* (101̄)-oriented BeB₂CN₄ surface (Cm): r2SCAN+rVV10 (remark: may be polar) surface energy per unit area 2.20 J m-2
* PtCu₃Ga₄Al₄ (P4̄3m): r2SCAN average volume per atom 16.0 Å3/atom
* Al₂SeO₆ (P4₂/mnm): r2SCAN crystallographic density Dx 4.76 g/cm^3, decomposition energy (negative if stable) 34 meV/atom, cohesive energy per atom 5.06 eV atom⁻¹
* Cd₂Sn₂Sb₃As (C2): HSE06+D3 net magnetic moment μ 0.00 μB per atom
* CdS (R3m): r2SCAN average volume per atom 25.3 Å3/atom [experiment: CdS (F-43m): volume 24.81 Å³/atom (diffraction)]
* Sr₂Rh₃Al₁₀Si₄ (I4/mmm): r2SCAN modulus of rigidity (G) 56 GPa, elastic modulus 142 GPa
* MgBeSe2 (P3m1): r2SCAN+rVV10 average volume per atom 19.6 Å3/atom
* LiNbO2 (P63/mmc): r2SCAN crystallographic density Dx 5.75 g/cm^3, cohesive energy per atom 6.03 eV atom⁻¹
* (111)-oriented Ca₃N₂ surface (Pbca): r2SCAN surface energy per unit area 1.01 J m-2
* (201)-oriented Mg₅V₆O₁₀F₂ surface (P4/mmm): r2SCAN+U (remark: may be polar) surface energy per unit area 1.33 J m-2
* (010)-oriented CaGaTiN₃ surface (Cc): r2SCAN ionization energy 4.30 eV
* Ag2Mg2CdTe4 (C2/m): r2SCAN+rVV10 E_f -0.51 eV atom⁻¹
* Mg3H2O2 (R-3m): r2SCAN+rVV10 E_f -1.81 eV atom⁻¹
* Sc₂GeS₅ (Imm2): HSE06 computed smallest direct gap 2.29 eV
* V₂MoRu (Fm3̄m): r2SCAN E_f -0.31 eV atom⁻¹
* Co₃Ga₃O₈ (P4₃32): r2SCAN maximum local magnetic moment 2.43 μB, magnetic polarization J 0.00 T, ferromagnetic stabilization energy relative to the lowest competing magnetic order -13 meV per magnetic atom